Simulation summary

| Crystal | Symmetry | Case | Functional | Result | measured |
|---|---|---|---|---|---|
| Ba2BiNbO6 | P4/mmm | - | PBEsol | lattice constant a 4.279 Å; lattice constant c 8.547 Å; density 7.135 g/cm³; mean distance to the nearest neighbour 2.246 Å | - |
| InAlP2 | P-4m2 | under uniaxial strain of +2.4% in the [001] direction | PBEsol | lattice constant a 3.976 Å; lattice constant c 5.801 Å; density 3.690 g/cm³; mean distance to the nearest neighbour 2.426 Å; shortest distance from Al to its first shell of neighbours 2.390 Å; longest distance from Al to its first shell of neighbours 2.390 Å | - |
| CuWO4 | P-1 | biaxial ε∥ = +3%, (010) plane | PBE | lattice constant a 4.998 Å; lattice constant b 4.862 Å; lattice constant c 6.236 Å; density 6.971 g/cm³; mean distance to the nearest neighbour 1.874 Å; shortest distance from Cu to its first shell of neighbours 1.921 Å | CuWO4 (P-1): a = 4.71, b = 5.845, c = 4.888 Å (on the paper's own axes); unstrained CuWO4 (P-1): density = 7.5 g/cm³ (298 K) |
| tetragonal GeO2 | - | biaxial ε∥ = -1.2%, (001) plane | PBEsol | lattice constant a 4.373 Å; lattice constant c 2.910 Å; density 6.245 g/cm³; mean distance to the nearest neighbour 1.888 Å; shortest distance from O to its first shell of neighbours 1.888 Å; longest distance from O to its first shell of neighbours 1.889 Å | unstrained GeO2 (P42/mnm): a = 4.396 Å (298 K, X-ray powder diffraction); unstrained GeO2 (α, tetragonal, P42/mnm): density = 6.239 g/cm³ (293 K) |
| alpha-SnO | P4/nmm | -3% biaxial strain in the (001) plane | PBE+D3(BJ) | lattice constant a 3.723 Å; lattice constant c 4.817 Å; density 6.700 g/cm³; mean distance to the nearest neighbour 2.216 Å; shortest distance from O to its first shell of neighbours 2.216 Å; longest distance from O to its first shell of neighbours 2.216 Å | unstrained SnO (P4/nmm): a = 3.8, c = 4.84 Å; unstrained SnO (tetragonal, PbO (red) type, P4/nmm): density = 6.4 g/cm³ (X-ray) |
| LaYGa2O6 | P4/mmm | at 4 GPa | PBEsol | lattice constant a 3.803 Å; lattice constant c 7.599 Å; density 6.999 g/cm³; mean distance to the nearest neighbour 2.050 Å; shortest distance from O to its first shell of neighbours 1.876 Å; longest distance from O to its first shell of neighbours 1.924 Å | - |
| Ba2Al4AsP3 | P21 | -1% uniaxial strain along [100] | PBE | lattice constant a 7.349 Å; lattice constant b 9.895 Å; lattice constant c 7.620 Å; density 3.648 g/cm³; mean distance to the nearest neighbour 2.591 Å; shortest distance from As to its first shell of neighbours 2.519 Å | - |
| TaNb4N5 | Amm2 | biaxial ε∥ = -0.8%, (001) plane | r²SCAN | lattice constant a 2.856 Å; lattice constant b 2.927 Å; lattice constant c 25.68 Å; density 9.633 g/cm³; mean distance to the nearest neighbour 2.215 Å; shortest distance from N to its first shell of neighbours 2.206 Å | - |
| InGa3Te4 | P3m1 | - | PBE+D3(BJ) | lattice constant a 4.133 Å; lattice constant c 16.78 Å; density 5.580 g/cm³; mean distance to the nearest neighbour 2.627 Å; shortest distance from Te to its first shell of neighbours 2.696 Å; longest distance from Te to its first shell of neighbours 2.812 Å | - |
| HgBe3S2Se2 | Pmm2 | +1% biaxial strain in the (010) plane | r²SCAN | lattice constant a 3.688 Å; lattice constant b 3.663 Å; lattice constant c 11.02 Å; density 5.016 g/cm³; mean distance to the nearest neighbour 2.236 Å; shortest distance from Be to its first shell of neighbours 2.154 Å | - |
| CdInAlO4 | R3m | -2% uniaxial strain along [0001] | PBE | lattice constant a 3.388 Å; lattice constant c 26.72 Å; density 5.966 g/cm³; mean distance to the nearest neighbour 2.006 Å; shortest distance from Al to its first shell of neighbours 1.837 Å; longest distance from Al to its first shell of neighbours 1.957 Å | - |
| ScTaO4 | Pnc2 | - | PBEsol | lattice constant a 5.124 Å; lattice constant b 4.772 Å; lattice constant c 5.665 Å; density 6.950 g/cm³; mean distance to the nearest neighbour 1.949 Å | - |
| 27R-SiC | - | - | PBE | lattice constant a 3.094 Å; lattice constant c 68.36 Å; density 3.172 g/cm³; mean distance to the nearest neighbour 1.895 Å; shortest distance from C to its first shell of neighbours 1.893 Å; longest distance from C to its first shell of neighbours 1.904 Å | a = 3.08, c = 68 Å (27R), density = 3.21 g/cm³ (27R) |
| NaO | P-62m | - | PBE | lattice constant a 6.279 Å; lattice constant c 4.508 Å; density 2.524 g/cm³; mean distance to the nearest neighbour 1.964 Å | a = 6.22, c = 4.47 Å, density = 2.6 g/cm³ (hexagonal) |
| Cu3In5 | Pm | biaxial ε∥ = -1%, (001) plane | PBEsol | lattice constant a 5.835 Å; lattice constant b 3.296 Å; lattice constant c 8.240 Å; density 8.116 g/cm³; mean distance to the nearest neighbour 2.618 Å; shortest distance from Cu to its first shell of neighbours 2.505 Å | - |
| W3MoS3Se5 | P3m1 | biaxial ε∥ = -3.6%, (0001) plane | PBE+D3(BJ) | lattice constant a 3.113 Å; lattice constant c 25.41 Å; density 8.861 g/cm³; mean distance to the nearest neighbour 2.451 Å; shortest distance from S to its first shell of neighbours 2.393 Å; longest distance from S to its first shell of neighbours 2.394 Å | - |
| orthorhombic RuB2 | - | - | PBEsol | lattice constant a 2.850 Å; lattice constant b 4.625 Å; lattice constant c 4.024 Å; density 7.683 g/cm³; mean distance to the nearest neighbour 1.928 Å; shortest distance from B to its first shell of neighbours 1.814 Å | a = 2.867 Å (Quoted from Roof and Kempter, on the paper's own axes), density = 7.567 g/cm³ (X-ray) |
| KOs2O6 | Fd-3m | - | PBEsol | lattice constant a 10.07 Å; density 6.711 g/cm³; mean distance to the nearest neighbour 2.033 Å | a = 10.09 Å (beta-pyrochlore) |
| TlNiO3 | Pnma | - | PBE+U | lattice constant a 5.458 Å; lattice constant b 7.788 Å; lattice constant c 5.311 Å | - |
| Cu3TaSe2S2 | Cmm2 | +2% biaxial strain in the (001) plane | PBEsol | lattice constant a 7.826 Å; lattice constant b 8.093 Å; lattice constant c 5.479 Å; density 5.681 g/cm³; mean distance to the nearest neighbour 2.349 Å; shortest distance from Se to its first shell of neighbours 2.437 Å | - |
| InAl3O6 | Cm | - | r²SCAN | lattice constant a 12.25 Å; lattice constant b 3.038 Å; lattice constant c 5.813 Å; density 4.593 g/cm³; mean distance to the nearest neighbour 1.816 Å; β of the conventional cell 102.9 ° | - |
| CdZnHg2Te4 | P-42m | +2% uniaxial strain along [001] | PBEsol | lattice constant a 6.354 Å; lattice constant c 6.529 Å; density 6.863 g/cm³; mean distance to the nearest neighbour 2.717 Å; shortest distance from Cd to its first shell of neighbours 2.811 Å; longest distance from Cd to its first shell of neighbours 2.811 Å | - |
| PdAuSn2 | P-3m1 | under uniaxial strain of +2% in the [0001] direction | PBEsol | lattice constant a 4.131 Å; lattice constant c 5.701 Å; density 10.66 g/cm³; mean distance to the nearest neighbour 2.758 Å; shortest distance from Pd to its first shell of neighbours 2.738 Å; longest distance from Pd to its first shell of neighbours 2.851 Å | - |
| Ag | Fm-3m | at a pressure of 5 GPa | PBE | lattice constant a 4.081 Å; density 10.54 g/cm³; mean distance to the nearest neighbour 2.885 Å; shortest distance from Ag to its first shell of neighbours 2.885 Å; longest distance from Ag to its first shell of neighbours 2.885 Å; change in volume -4.745 % | Ag (cubic close-packed, Fm-3m) at ambient pressure: density = 10.5 g/cm³; Ag (fcc, Fm-3m) at ambient pressure: a = 4.09 Å |
| Ga2TeS | Fmmm | - | r²SCAN | lattice constant a 6.452 Å; lattice constant b 11.08 Å; lattice constant c 11.43 Å; density 4.862 g/cm³; mean distance to the nearest neighbour 2.616 Å; shortest distance from S to its first shell of neighbours 2.299 Å | - |
| Ti3C2 | R3m | biaxial ε∥ = +3%, (0001) plane | PBE | lattice constant a 3.185 Å; lattice constant c 21.71 Å; density 4.377 g/cm³; mean distance to the nearest neighbour 2.127 Å; shortest distance from Ti to its first shell of neighbours 2.085 Å; longest distance from Ti to its first shell of neighbours 2.254 Å | - |
| Ag2S | Cmcm | - | PBEsol | lattice constant a 4.651 Å; lattice constant b 6.937 Å; lattice constant c 7.200 Å; density 7.085 g/cm³; mean distance to the nearest neighbour 2.417 Å; shortest distance from Ag to its first shell of neighbours 2.391 Å | Ag2S (acanthite, P21/c): density = 7.2 g/cm³ |
| WMo2S6 | P3m1 | under uniaxial strain of -1% in the [11-20] direction | PBE+D3(BJ) | lattice constant a 3.151 Å; lattice constant c 18.05 Å; density 6.116 g/cm³; mean distance to the nearest neighbour 2.396 Å; shortest distance from W to its first shell of neighbours 2.401 Å; longest distance from W to its first shell of neighbours 2.410 Å | - |
| ZrTi2NiSi4 | Pmm2 | - | PBEsol | lattice constant a 3.651 Å; lattice constant b 7.143 Å; lattice constant c 4.459 Å; density 5.112 g/cm³; mean distance to the nearest neighbour 2.484 Å | - |
| HfSnO2S2 | Cmmm | at a pressure of 16 GPa | PBEsol | lattice constant a 6.585 Å; lattice constant b 8.366 Å; lattice constant c 3.262 Å; density 7.268 g/cm³; mean distance to the nearest neighbour 2.159 Å | - |
| Li2NiAlO4 | C2/m | biaxial ε∥ = +1.5%, (001) plane | PBEsol | lattice constant a 9.763 Å; lattice constant b 2.885 Å; lattice constant c 4.821 Å; density 4.076 g/cm³; mean distance to the nearest neighbour 1.924 Å; shortest distance from Ni to its first shell of neighbours 1.908 Å | - |
| Co2Ni3Cu2 | Cm | under uniaxial strain of -0.8% in the [001] direction | PBEsol | lattice constant a 8.215 Å; lattice constant b 2.468 Å; lattice constant c 7.367 Å; density 9.406 g/cm³; mean distance to the nearest neighbour 2.426 Å; shortest distance from Cu to its first shell of neighbours 2.457 Å | - |